DFT results

According to DFT-LDA, In3P2Sb in I4/mmm (at 1 GPa) has a near-Fermi-level density of states (DOS, window half-width ≈ 0.2 eV) of 0.526 states/eV per atom.

According to GGA-PBEsol, TaW4Cr4 in I4/mmm (-2% isotropic strain within the (001) plane) has a near-Fermi-level density of states (DOS, window half-width ≈ 0.2 eV) of 0.537 states/eV per atom, an energy relative to the unstrained structure of 18.38 meV atom⁻¹ and an average in-plane stress (σxx + σyy)/2 (tensile > 0) of -10.96 GPa.

According to rVV10, Pd2MnGa in Fm-3m (keeping the Co2MnGa lattice) has a near-Fermi-level density of states (DOS, window half-width ≈ 0.2 eV) of 0.511 states/eV per atom, a ⟨vF⟩ of 5.140 10⁵ m/s, a spin polarization near the Fermi level of -29.26 % and a largest local magnetic moment (spin contribution) of 3.351 μB.

According to vdW-DF-cx+SOC, FeRh3Al2 in P4/mmm (-0.8% isotropic strain within the (001) plane) has a near-Fermi-level density of states (DOS, window half-width ≈ 0.2 eV) of 0.502 states/eV per atom, a largest local magnetic moment (spin contribution) of 3.076 μB and a largest orbital moment magnitude on any atom of 0.050 μB.

At the MS-PBEl level, Rh7Sn3 in C2/m shows a near-Fermi-level density of states (DOS, window half-width ≈ 0.2 eV) of 0.551 states/eV per atom.

According to vdW-DF, Zr5Ru4Co in P4/mmm has a near-Fermi-level density of states (DOS, window half-width ≈ 0.2 eV) of 0.484 states/eV per atom.

According to r²SCAN, rutile-type RuO2 has a near-Fermi-level density of states (DOS, window half-width ≈ 0.2 eV) of 0.509 states/eV per atom.

According to GGA-PBEsol, CdSe in P63/mmc has a near-Fermi-level density of states (DOS, window half-width ≈ 0.2 eV) of 0.054 states/eV per atom.

At the r²SCAN level, C15 CaPt2 in Fd-3m shows a near-Fermi-level density of states (DOS, window half-width ≈ 0.2 eV) of 0.661 states/eV per atom.

According to optPBE-vdW, BaSn in P63/mmc (remark: doubtful) has a near-Fermi-level density of states (DOS, window half-width ≈ 0.2 eV) of 1.188 states/eV per atom and a ⟨vF⟩ of 3.679 10⁵ m/s.

At the r²SCAN level, UAgAl in P63/mmc shows a near-Fermi-level density of states (DOS, window half-width ≈ 0.2 eV) of 0.696 states/eV per atom, a spin polarization near the Fermi level of 41.80 % and a largest local magnetic moment (spin contribution) of 2.930 μB.

At the DFT-LDA level, TiRhCoGa in F-43m (remark: not the ground state) shows a near-Fermi-level density of states (DOS, window half-width ≈ 0.2 eV) of 0.847 states/eV per atom, a ⟨vF⟩ of 2.322 10⁵ m/s, a spin polarization near the Fermi level of 17.75 % and a largest local magnetic moment (spin contribution) of 0.421 μB.

At the GGA-PBEsol level, CrCu2 in I4/mmm (remark: not the ground state; doubtful) shows a near-Fermi-level density of states (DOS, window half-width ≈ 0.2 eV) of 0.815 states/eV per atom, a ⟨vF⟩ of 3.509 10⁵ m/s, a Hill-averaged shear modulus GH of 63.40 GPa, an E_Hill of 172.3 GPa, a c11 of 384.7 GPa and a c12 of 79.55 GPa.

At the HSE level, SrRh2S6 in P-31m shows a near-Fermi-level density of states (DOS, window half-width ≈ 0.2 eV) of 0.350 states/eV per atom.

According to DFT-LDA, HfTaSnSe6 in P3m1 has a near-Fermi-level density of states (DOS, window half-width ≈ 0.2 eV) of 0.288 states/eV per atom.

According to GGA-PBEsol, γ′-Ni3Al (-1.6% uniaxial strain parallel to [111]) has a near-Fermi-level density of states (DOS, window half-width ≈ 0.2 eV) of 0.899 states/eV per atom, a ⟨vF⟩ of 2.378 10⁵ m/s, a spin polarization near the Fermi level of -35.98 %, a largest local magnetic moment (spin contribution) of 0.249 μB, an energy relative to the unstrained structure of 3.180 meV atom⁻¹ and a uniaxial stress (tension positive) of -5.857 GPa. Experiment gives unstrained Ni3Al (cubic Cu3Au type (L1_2), Pm-3m) an ordered moment of 0.075 μB (for Ni, magnetisation).